Calculations on the titanium cobalt silicide Ti3CoSi8 (#221) with PET-OMat-S (machine-learned potential) yield a formation energy of -0.14 eV/atom.
With PET-OMat-S (machine-learned potential), we obtain for intermetallic TaW7 (#10) a formation energy of -0.04 eV/atom.
With GGA-PBE, we obtain for the calcium magnesium hafnium germanide CaMgHfGe2 (#65) a formation energy of -0.49 eV/atom.
Calculations on CaTaSbO6 (#216) with GGA-PBEsol yield a formation energy of -2.36 eV/atom.
Calculations on HgPbSTe (#160) with LDA (remark: doubtful: it includes the strain energy of another functional's geometry) yield a formation energy of -0.25 eV/atom.
Calculations on the indium gallium aluminum nitride In2Ga2AlN5 (#44) with MACE-MPA-0 (machine-learned potential) yield a formation energy of -0.46 eV/atom.
With LAK, we obtain for B3ScAl2N6 (P31m) a formation energy of -0.95 eV/atom.
With SevenNet-0 (machine-learned potential), we obtain for intermetallic Mo6PtNi (#123) (remark: doubtful: it relaxed to a cell whose proportions differ from the given one's by over 8%) a formation energy of -0.10 eV/atom.
Calculations on the gold lithium telluride AuLiTe4 (#13) with MACE-MPA-0 (machine-learned potential) yield a formation energy of -0.29 eV/atom.
With r²SCAN, we obtain for the manganese vanadium ruthenium oxide MnV2RuO6 (#146) a formation energy of -2.13 eV/atom.
With GGA-PBE, we obtain for the molybdenum manganese boride MoMnB8 (#10) a formation energy of -0.21 eV/atom.
With SevenNet-0 (machine-learned potential), we obtain for Ga2BiAlO6 (Cm) a formation energy of -1.90 eV/atom.
Calculations on YLuO3 (R-3c) with LDA yield a formation energy of -3.89 eV/atom.
Calculations on intermetallic Ni2AgSn (#225) with LDA yield a formation energy of -0.11 eV/atom.
Calculations on TlGaPAs (#25) with GGA-PBE yield a formation energy of -0.09 eV/atom.
Calculations on the rhenium phosphide Re3P (#121) with LAK (remark: doubtful: it includes the strain energy of another functional's geometry) yield a formation energy of -0.04 eV/atom.
With MACE-MPA-0 (machine-learned potential), we obtain for the hafnium titanium nitride HfTiN (#65) a formation energy of -1.32 eV/atom.
With GGA-PBEsol, we obtain for AsAlN2 (P3m1) a formation energy of -0.27 eV/atom.
Calculations on the barium lead zirconium oxide BaPbZr2O6 (#107) with GGA-PBEsol yield a formation energy of -2.99 eV/atom.
Calculations on GeBiSbTe4 (#119) with LDA yield a formation energy of -0.02 eV/atom.
Calculations on SnSi4C5 (R3m) with revPBE (remark: doubtful: it includes the strain energy of another functional's geometry) yield a formation energy of 0.07 eV/atom.
With rev-vdW-DF2, we obtain for LaYRh6Ga4 (P6/mmm) a formation energy of -0.77 eV/atom.
Calculations on the lead titanium tin sulfide PbTi2SnS6 (#123) with GGA-PBE yield a formation energy of -0.72 eV/atom.
Calculations on ZrSiO4 (#115) with GGA-PBEsol yield a formation energy of -2.69 eV/atom. When ZrSiO4 (I41/amd) is measured, the formation enthalpy is -2034 kJ/mol.